First-principles data

monoclinic Br₄CsIn₂Tl (space group P2/m)
functional: DFT-r2SCAN
density ρ: 4.637 g/cm^3
mean nearest-neighbour distance: 3.356 Å
a-axis lattice constant: 8.332 Å
cell length b: 4.834 Å
unit-cell parameter c: 8.365 Å
conventional unit cell angle β: 109.6 deg

Mg4Au4Cd3Ga (space group P-43m)
functional: DFT-r2SCAN
density ρ: 8.258 g/cm^3
mean nearest-neighbour distance: 2.724 Å
a-axis lattice constant: 6.381 Å
mean distance between the cadmium site and the 4 closest atoms: 2.805 Å

orthorhombic Mg₂SiZn (space group Amm2)
functional: DFT-r2SCAN
density ρ: 3.152 g/cm^3
mean nearest-neighbour distance: 2.567 Å
a-axis lattice constant: 3.985 Å
cell length b: 3.929 Å
unit-cell parameter c: 9.559 Å
mean distance between the zinc site and the 9 closest atoms: 2.753 Å

La2GaNiB2N2 (space group P-4m2)
functional: DFT-r2SCAN
density ρ: 6.927 g/cm^3
mean nearest-neighbour distance: 1.935 Å
a-axis lattice constant: 3.704 Å
unit-cell parameter c: 7.963 Å
mean distance between the gallium site and the 4 closest atoms: 2.277 Å

MgYRh4 (space group F-43m)
functional: DFT-r2SCAN
density ρ: 8.677 g/cm^3
mean nearest-neighbour distance: 2.752 Å
a-axis lattice constant: 7.379 Å
mean distance between the yttrium site and the 16 closest atoms: 3.094 Å

rhombohedral Al₂Br₆Ra (space group R3)
functional: r2SCAN+D3(BJ)
density ρ: 3.798 g/cm^3
mean nearest-neighbour distance: 2.473 Å
a-axis lattice constant: 7.113 Å
unit-cell parameter c: 22.73 Å
mean distance between the aluminum site and the 4 closest atoms: 2.408 Å

M'-lutetium tantalate
functional: DFT-PBEsol
density ρ: 9.901 g/cm^3
mean nearest-neighbour distance: 1.966 Å
a-axis lattice constant: 5.046 Å
cell length b: 5.379 Å
unit-cell parameter c: 5.221 Å
conventional unit cell angle β: 96.33 deg
experimental value: a = 5.237, b = 5.424, c = 5.058 Å (M'-type fergusonite, P2/a, ceramic, P2/a setting, powder XRD, on the paper's own axes); LuTaO4 (phase not stated): density = 9.75 g/cm³

LaYO3 (space group R-3)
functional: DFT-r2SCAN
density ρ: 5.708 g/cm^3
mean nearest-neighbour distance: 2.280 Å
a-axis lattice constant: 5.987 Å
unit-cell parameter c: 15.51 Å
average distance from Y to its 6 nearest neighbors: 2.298 Å

monoclinic Ge₂SSeSnTe (space group Cm)
functional: DFT-PBEsol
density ρ: 5.769 g/cm^3
mean nearest-neighbour distance: 2.670 Å
a-axis lattice constant: 20.40 Å
cell length b: 4.041 Å
unit-cell parameter c: 7.453 Å
conventional unit cell angle β: 109.7 deg

monoclinic Ni₃PdW (space group Cm)
functional: DFT-r2SCAN
density ρ: 12.61 g/cm^3
mean nearest-neighbour distance: 2.525 Å
a-axis lattice constant: 8.142 Å
cell length b: 3.587 Å
unit-cell parameter c: 5.817 Å
conventional unit cell angle β: 133.7 deg

LaNbO4 (space group Cmc21)
functional: DFT-HSE06
density ρ: 6.012 g/cm^3
mean nearest-neighbour distance: 2.008 Å
a-axis lattice constant: 3.925 Å
cell length b: 14.69 Å
unit-cell parameter c: 5.670 Å
mean distance between the lanthanum site and the 7 closest atoms: 2.528 Å
experimental value: LaNbO4 (monoclinic, C2/c): density = 5.906 g/cm³ (powder, X-ray density, XRD unit cell)

HfTa2CN2 (space group I4mm)
functional: DFT-r2SCAN
density ρ: 14.35 g/cm^3
mean nearest-neighbour distance: 2.189 Å
a-axis lattice constant: 3.144 Å
unit-cell parameter c: 13.59 Å
mean distance between the tantalum site and the 6 closest atoms: 2.248 Å

tetragonal platinum monogermanide (PtGe) (space group P4/nmm)
functional: DFT-r2SCAN
density ρ: 13.85 g/cm^3
mean nearest-neighbour distance: 2.519 Å
a-axis lattice constant: 3.567 Å
unit-cell parameter c: 5.046 Å
mean distance between the platinum site and the 10 closest atoms: 2.790 Å

cubic AuLaNaSb (space group F-43m)
functional: DFT-r2SCAN
density ρ: 7.438 g/cm^3
mean nearest-neighbour distance: 3.266 Å
a-axis lattice constant: 7.543 Å
mean distance between the antimony site and the 8 closest atoms: 3.266 Å

monoclinic Ag₂BGaS₂Se₂ (space group C2)
functional: DFT-r2SCAN
density ρ: 5.305 g/cm^3
mean nearest-neighbour distance: 2.179 Å
a-axis lattice constant: 8.134 Å
cell length b: 9.818 Å
unit-cell parameter c: 5.599 Å
conventional unit cell angle β: 133.5 deg

tetragonal Cu₂MnSe₄Si (space group I-42m)
functional: DFT-HSE06
density ρ: 4.935 g/cm^3
mean nearest-neighbour distance: 2.365 Å
a-axis lattice constant: 5.679 Å
unit-cell parameter c: 10.97 Å
mean distance between the manganese site and the 4 closest atoms: 2.582 Å